First-principles data

- Sc3IrC4 (Immm, no. 71): DFT-PBEsol calculated density 6.841 g/cm³, average nearest-neighbour interatomic distance 1.874 angstrom, lattice constant a 3.408 angstrom, cell length b 4.416 angstrom, c 12.10 angstrom, Ir-site bond length averaged over the 4 nearest neighbours 2.137 angstrom [lab value: a = 3.396, b = 4.45, c = 12.245 Å (polycrystal, powder X-ray diffraction, on the paper's own axes)]
- CsSb4F13 (I-4): DFT-PBEsol lowest Γ-point phonon frequency excluding acoustic modes (imaginary reported as negative) 43.64 cm^-1, relative permittivity ε_r (electronic contribution, averaged over directions) 2.776, orientationally averaged refractive index in the long-wavelength limit 1.666, n_e − n_o 0.006
- LaAl2B (P6222, no. 180): SevenNet-l3i5 (machine-learned potential) lowest Γ-point phonon frequency excluding acoustic modes (imaginary reported as negative) 31.11 cm^-1
- WTaS4 (P-3m1, no. 164): PBE+D3(BJ) ΔE_f -1.04 eV atom⁻¹
- Ru2FeV (Fm-3m, no. 225), keeping the Ru2FeSn lattice: DFT-PBEsol net magnetic moment μ 1.14 μ_B/atom
- magnesium plumbide (Fm-3m, no. 225), -1.5% (001) biaxial strain: DFT-PBEsol (remark: without LO-TO splitting) ω_max(Γ) 234 cm^-1
- TiNiAl (Amm2, no. 38): SCAN (remark: doubtful: it includes the strain energy of another functional's geometry) ΔE_f -0.56 eV atom⁻¹
- PtCuAl (F-43m): DFT (r2SCAN) calculated E_g 0.00 eV
- W2SeTe3 (P3m1, no. 156), -2.4% (0001) biaxial strain: PBE+D3(BJ) lattice constant a 3.360 angstrom, c 13.64 angstrom, calculated density 10.33 g/cm³, average nearest-neighbour interatomic distance 2.652 angstrom, shortest W–neighbor distance in the first coordination shell 2.543 angstrom, longest W bond length in the first coordination shell 2.714 angstrom
- Ga2Al2PSb3 (Pm, no. 6), +2.25% (001) biaxial strain: DFT (r2SCAN) elastic strain energy 10.14 meV atom⁻¹, average in-plane stress (tensile positive) 2.666 GPa
- K2TiF6 (P-3m1): HSE03 calculated minimum direct band gap 6.711 eV
- PtSSe, sheet: RPBE (remark: doubtful) conduction band minimum below the vacuum level 4.91 eV
- VGeSi (I4mm): PET-OMat-S (machine-learned potential) shear modulus (VRH average) 102.7 GPa, Young's modulus (Voigt–Reuss–Hill average) 250.9 GPa, C11 222.6 GPa, C12 151.8 GPa, C13 85.16 GPa, C33 265.6 GPa
- KMnB3O6 (P-1, no. 2): PBE+U ΔE_f -2.68 eV atom⁻¹
- Ba2TiPbO6 (P4/mmm, no. 123): HSEsol calculated E_g 1.62 eV
- WTiS3Se, sheet: DFT-PBEsol density of states within about 0.2 eV of the Fermi energy 0.556 states/eV per atom